Calculated properties

Crystal  Symmetry  Case  Functional  Remark  Calculated lowest direct bandgap [eV]  observed
wulfenite (lead molybdate)  -  -  PBEsol  -  2.704  -
GeBr4  I-42m  -  HSE06+D3  -  4.532  -
Al3PSb2  I-4m2  biaxially strained by +1% in the (110) plane, cell otherwise fixed  HSE06  -  1.437  -
stibnite antimony trisulfide  Pnma  biaxially strained by +4.5% in the (001) plane, cell otherwise fixed  r²SCAN50  doubtful: the step to a band edge, which was taken from another method's bands, may not hold here  3.830  unstrained Sb2S3 (Pnma): smallest direct gap 1.72 eV (single crystal, direct, optical absorption)
ordered Cd0.8Zn0.2Se0.2Te0.8  R3m  -  PBEsol+D3(BJ)  -  0.326  -
ZrOHI  R-3m  -  rVV10  -  2.148  -
ordered Cs0.5Rb0.5SnF3  Pm  at the lattice parameters of CsRbGe2F6  evGW@r²SCAN  -  4.833  -
CsKHgTe  F-43m  -  AM05  -  2.071  -
Be2Zn3Se5  R3m  -  DD-r²SCANH  -  3.479  -
CaCd2ZnO4  Imma  -  HISS+SOC  -  2.872  -
Tl2SeSO5  P1  at the lattice parameters of Cs2SeSO5  r2SCAN  -  3.779  -
CaZn2PBr3  Pm  -  evGW0@r²SCAN  -  3.582  -
CrSi2  Fddd  +3% biaxial strain in the (001) plane  GAM  -  0.641  unstrained CrSi2 (P6222): smallest direct gap 0.67 eV (optical absorption)
Al3B2NP4  R3m  -  HSE06  -  0.759  -
ordered Ga0.6Al0.4N  I-4m2  pressurized to 2 GPa  PBEsol  -  2.520  Ga0.6Al0.4N (alloy, wurtzite, P63mc): band gap 4.22 eV (film, 295 K, optical transmission)
Y3Si2N3O4  I-4m2  on the lattice of La3Si2N3O4  HSE06  -  3.272  -